We ran GGA-PBEsol on cesium rubidium rhenium oxide (CsRb2ReO4) (#113) and found that its density is 5.322 g/cm³, its mean distance to the nearest neighbour is 2.210 Å, its lattice constant a is 6.469 Å and its lattice constant c is 8.261 Å.
We ran HSE03 on Fe2Co2Sn intermetallic (#166) and found that its density of states within about 0.2 eV of the Fermi level is 0.350 states/eV per atom, its spin polarisation near the Fermi level is -39.21 % and its largest spin moment on one atom is 3.125 μB.
When rubidium magnesium silver telluride (RbMgAgTe2) (#119) is calculated with r²SCAN, the elastic constant C33 is 36.34 GPa, the elastic constant C44 is 7.72 GPa, the Poisson's ratio (Hill average) is 0.299, the longitudinal speed of sound in a polycrystal is 2.758 km/s, the transverse speed of sound in a polycrystal is 1.476 km/s and the elastic Debye temperature is 154.2 K.
When C12H10CuN12 (#2) (-0.75% biaxial strain in the (001) plane) is calculated with PET-OMat-S+D3(BJ) (machine-learned potential), the energy relative to the unstrained cell is 0.061 meV/atom and the mean in-plane stress, positive in tension is -0.138 GPa.
We ran r²SCAN on MoV3S6Se2 (C2/m) and found that its mean distance from the V site to its 6 nearest neighbours is 2.389 Å.
We ran B3LYP on ScTaO4 (scandium tantalate) (#65) (-2% uniaxial strain along [010]) and found that its theoretical band gap is 4.11 eV.
We ran vdW-DF2 on ZnAl4Sb4Te (#160) (remark: doubtful: it includes the strain energy of another functional's geometry) and found that its formation energy is -0.34 eV per atom.
Experimentally, TaP (I41md) has a bulk modulus of 225 GPa (synchrotron XRD in a diamond anvil cell). When TaP (P63/mmc) is calculated with GGA-PBEsol, the bulk modulus is 159 GPa.